{"formula": "Fe₂P", "sg": "I4/mcm", "xc": "DFT (PBEsol)", "volume per atom [Å³ per atom]": 10.7, "expt.": "Fe2P (P-62m): volume = 10.77 Å³/atom (diffraction)"}
{"formula": "Re4S4Te3Se", "sg": "R3m", "xc": "HISS", "volume per atom [Å³ per atom]": 20.4}
{"formula": "HfTaPdSb3", "sg": "I212121", "xc": "vdW-DF2", "volume per atom [Å³ per atom]": 23.6}
{"formula": "Sr2Zn", "sg": "I4/mcm", "xc": "DFT (r2SCAN)", "volume per atom [Å³ per atom]": 38.6}
{"formula": "SrMgPt2Ga4", "sg": "Amm2", "xc": "PET-OMat-S (machine-learned potential)", "volume per atom [Å³ per atom]": 19.6}
{"formula": "Pt₃Hf₅", "sg": "P4̄m2", "xc": "DFT-LDA", "volume per atom [Å³ per atom]": 17.7}
{"formula": "ReTi₂", "sg": "P3̄m1", "xc": "DFT-LDA", "volume per atom [Å³ per atom]": 14.8}
{"formula": "ordered NaInTe₀.₅Se₁.₅", "sg": "C2", "xc": "DFT (r2SCAN)", "volume per atom [Å³ per atom]": 32.1}
{"formula": "rock-salt GaTe", "xc": "DFT (r2SCAN)", "volume per atom [Å³ per atom]": 25.2, "expt.": "GaTe (C2/m): volume = 29.94 Å³/atom (diffraction)"}
{"formula": "Bi₆Ga₅In", "sg": "P3m1", "xc": "DFT (PBEsol)", "volume per atom [Å³ per atom]": 32.8}
{"formula": "InGa4Sb5", "sg": "R3m", "xc": "PBE0", "volume per atom [Å³ per atom]": 30.0}
{"formula": "Ga₂InSc₃N₆", "sg": "P3m1", "xc": "DFT (r2SCAN)", "volume per atom [Å³ per atom]": 10.9}